{"formula": "cesium palladium platinum selenide (Cs₂Pd₃PtSe₆)", "sg": "R3̄m", "xc": "DFT-r2SCAN", "E_f [eV atom⁻¹]": -0.77}
{"formula": "BeSiP2", "sg": "I-42d", "xc": "r2SCANh", "computed band gap [eV]": 1.93}
{"formula": "tantalum niobium carbide (TaNbC₂)", "sg": "P6₃/mmc", "xc": "DFT-r2SCAN", "shear modulus [GPa]": 218, "modulus of elasticity [GPa]": 534}
{"formula": "ThAl2", "sg": "P6/mmm", "xc": "DFT-PBEsol", "total magnetic moment per atom [Bohr magnetons per atom]": 0.00}
{"formula": "rubidium hydride (RbH)", "sg": "P6₃/mmc", "case": "temperature: 300", "xc": "Boltzmann equation in r2SCAN", "mode-averaged phonon linewidth normalized by frequency at 300 K with the r2SCAN meta-GGA [%]": 11.0}
{"formula": "indium sulfide (In₄S₅)", "sg": "C2/m", "xc": "r2SCAN+rVV10", "shear modulus [GPa]": 29, "modulus of elasticity [GPa]": 75}
{"formula": "orthorhombic ZnGeN2", "sg": "Pna21", "case": "temperature: 300", "xc": "DFT-r2SCAN", "phonon thermal conductivity κ_ph in the direction where it is highest, from the Boltzmann equation with r2SCAN at 300 K [W m⁻¹ K⁻¹]": 65.15, "Tr(κ_L)/3 of the isotopically pure material at 300 K (BTE, r2SCAN functional) [W m⁻¹ K⁻¹]": 68.05, "four-phonon scattering fraction for heat-carrying modes at 300 K from the Boltzmann transport equation with r2SCAN [%]": 3.6, "cutoff MFP giving half of the total lattice thermal conductivity at 300 K by the BTE with the r2SCAN meta-GGA [nm]": 453.2, "a-axis lattice thermal conductivity at 300 K (r2SCAN, phonon BTE) [W m⁻¹ K⁻¹]": 60.92, "lattice thermal conductivity along the b axis at 300 K (BTE, r2SCAN) [W m⁻¹ K⁻¹]": 62.96}
{"formula": "zinc-blende PoZn", "xc": "DFT-HSE06", "computed min. direct gap [eV]": 0.54}
{"formula": "CaIMnN", "sg": "Pmmn", "xc": "HSE06+D3", "dominant Raman peak frequency from the HSE06 hybrid functional [1/cm]": 491, "absolute Raman efficiency of the dominant line above 50 cm⁻¹ at the HSE06 level [10⁻⁹ per cm and steradian]": 838.9, "HSE06 differential Raman cross section per unit volume summed over all non-LO lines above 50 cm⁻¹ [10⁻⁹ per cm and steradian]": 1915.8, "area of the dominant Raman line normalised to that of the whole spectrum, from the HSE06 hybrid functional [%]": 44, "HSE06 maximum zone-center phonon frequency without the non-analytical term correction [1/cm]": 505}
{"formula": "mercury indium carbide (HgIn₃C₂)", "sg": "Pmma", "xc": "DFT-r2SCAN", "computed band gap [eV]": 0.00}
{"formula": "CuNO₃", "sg": "Pnma", "xc": "HSE06+D3", "total magnetic moment per atom [Bohr magnetons per atom]": 0.00}
{"formula": "FeB2O4", "sg": "I-4", "xc": "r2SCAN+U", "E_f [eV atom⁻¹]": -2.30}
{"formula": "lead aluminum oxide (Pb₂Al₂O₅)", "sg": "Pbcn", "xc": "DFT-HSE06", "total magnetic moment per atom [Bohr magnetons per atom]": 0.00}
{"formula": "Ca2GeO4", "sg": "Pnma", "experiment": "volume 14.46 Å³/atom (295 K, diffraction)", "xc": "DFT-r2SCAN", "volume [Å³/atom]": 14.4}
{"formula": "NaCaIn2S4", "sg": "Imma", "xc": "DFT-r2SCAN", "transport spin polarization (negative if minority spins dominate) [%]": 0.00, "smallest principal plasma frequency [eV]": 0.93, "plasma frequency maximized over polarization directions [eV]": 1.44, "electron mean free path–resistivity product λρ_0 [10⁻¹⁶ Ω m²]": 102.6, "ρλ along the best axis [10⁻¹⁶ Ω m²]": 71.8, "resistivity × electron MFP, worst axis [10⁻¹⁶ Ω m²]": 160.7}
{"formula": "Au-In-Al compound AuInAl", "sg": "R3̄m", "xc": "DFT-r2SCAN", "shear modulus [GPa]": 33, "modulus of elasticity [GPa]": 89}